According to r2SCAN meta-GGA, rhombohedral PrAu3Al7 (R-3c, no. 167) has a resistivity at 300 K (a) of 13 μΩ cm and a resistivity at 300 K (c) of 41 μΩ cm.

According to PBEsol+SOC, orthorhombic Hf3AlN (Cmcm, no. 63) has a resistivity at 300 K (a) of 14 μΩ cm, a resistivity at 300 K (b) of 110 μΩ cm and a resistivity at 300 K (c) of 42 μΩ cm.

Experimentally, Ti2S (Pnnm) has a resistivity of 300 μΩ cm (293 K). At the DFT (PBEsol) level, orthorhombic Ti2S (Pnnm, no. 58) shows a resistivity at 300 K (a) of 110 μΩ cm, a resistivity at 300 K (b) of 98 μΩ cm and a resistivity at 300 K (c) of 60 μΩ cm.

According to r2SCAN meta-GGA, Pt2In3 (P-3m1) has a resistivity at 300 K (a) of 7.8 μΩ cm and a resistivity at 300 K (c) of 15 μΩ cm.

At the DFT (PBEsol) level, hexagonal MnPtGa (P63/mmc, no. 194) shows a resistivity at 300 K (a) of 13 μΩ cm and a resistivity at 300 K (c) of 16 μΩ cm.

According to r2SCAN meta-GGA, rhombohedral HfTiN2 (R-3m, no. 166) has a resistivity at 300 K (a) of 21 μΩ cm and a resistivity at 300 K (c) of 25 μΩ cm.

As measured, CaPtIn2 (Cmcm) has a resistivity of 20 μΩ cm (295 K). According to PBEsol+SOC, CaPtIn2 (Cmcm) has a resistivity at 300 K (a) of 15 μΩ cm, a resistivity at 300 K (b) of 24 μΩ cm and a resistivity at 300 K (c) of 13 μΩ cm.

At the r2SCAN meta-GGA level, orthorhombic TaFeP (Pnma, no. 62) shows a resistivity at 300 K (a) of 58 μΩ cm, a resistivity at 300 K (b) of 38 μΩ cm and a resistivity at 300 K (c) of 49 μΩ cm.

According to DFT (PBEsol), hexagonal Sc3In has a resistivity at 300 K (a) of 45 μΩ cm and a resistivity at 300 K (c) of 56 μΩ cm.

According to r2SCAN meta-GGA, NiAs-type NiBi (P63/mmc, no. 194) has a resistivity at 300 K (a) of 9.3 μΩ cm and a resistivity at 300 K (c) of 13 μΩ cm.

According to r2SCAN meta-GGA, tetragonal La3Ni2B2N3 (I4/mmm, no. 139) has a resistivity at 300 K (a) of 22 μΩ cm and a resistivity at 300 K (c) of 72 μΩ cm.

At the r2SCAN meta-GGA level, orthorhombic Ti3CAs (Cmcm, no. 63) shows a resistivity at 300 K (a) of 21 μΩ cm, a resistivity at 300 K (b) of 56 μΩ cm and a resistivity at 300 K (c) of 43 μΩ cm.

According to r2SCAN meta-GGA, Sc3NiZn2 (P4/mmm) has a resistivity at 300 K (a) of 24 μΩ cm and a resistivity at 300 K (c) of 33 μΩ cm.

According to PBEsol+SOC, tetragonal Ca2SnGe2 (P4/mbm, no. 127) has a resistivity at 300 K (a) of 30 μΩ cm and a resistivity at 300 K (c) of 50 μΩ cm.

At the PBEsol+SOC level, tetragonal ThIrSi3 (I4mm, no. 107) shows a resistivity at 300 K (a) of 30 μΩ cm and a resistivity at 300 K (c) of 60 μΩ cm.

At the r2SCAN meta-GGA level, tetragonal Sc5ZrZn4 (P4/mmm, no. 123) shows a resistivity at 300 K (a) of 44 μΩ cm and a resistivity at 300 K (c) of 150 μΩ cm.